Simulation summary

Task: estimate the r2SCAN+U result for MgTiTeO6 (P312, #149).
Answer: theoretical minimum direct energy gap 2.56 eV

Task: estimate the HSE06 result for LaP3N6 (Pbca, #61).
Answer: theoretical minimum direct energy gap 4.69 eV

Q: What does HSE06 give for NaZnSnSb (P212121)?
A: The theoretical minimum direct energy gap is 0.84 eV.

Task: estimate the HSE06 result for La3CI6 (P-1, #2).
Answer: theoretical minimum direct energy gap 1.11 eV

Q: What does HSE06 give for Ag3Au3Ge4Si6P12 (R3m, #160)?
A: The theoretical minimum direct energy gap is 0.87 eV.

Q: What does r2SCAN+rVV10 give for SnO (Pmn21)?
A: The theoretical minimum direct energy gap is 2.35 eV.
As measured, SnO (P4/nmm) has a smallest direct gap of 2.5 eV.

Task: estimate the HSE06 result for LiMoO2 (P-1, #2).
Answer: theoretical minimum direct energy gap 1.95 eV

Q: What does HSE06 give for Sc2O3 (scandium oxide) (R-3c, #167)?
A: The theoretical minimum direct energy gap is 6.19 eV, the density ρ is 3.94 g/cm³ and the ΔE vs. competing phases is 40 meV per atom.
Measurements on Sc2O3 (Ia-3) find a band gap of 6.3 eV. Measurements on Sc2O3 (cubic, Ia-3) find a density of 3.86 g/cm³.

Task: estimate the HSE06 result for K4PbGe3 (I-4, #82).
Answer: theoretical minimum direct energy gap 1.42 eV

Task: estimate the r2SCAN result for KBa3POTe (I4mm, #107).
Answer: theoretical minimum direct energy gap 1.80 eV

Task: estimate the HSE06 result for KBaCeSbO6 (F-43m, #216).
Answer: theoretical minimum direct energy gap 3.85 eV

Task: estimate the HSE06 result for Sr3PbO4 (Pm-3m, #221).
Answer: theoretical minimum direct energy gap 2.18 eV and theoretical band gap including spin-orbit coupling 0.87 eV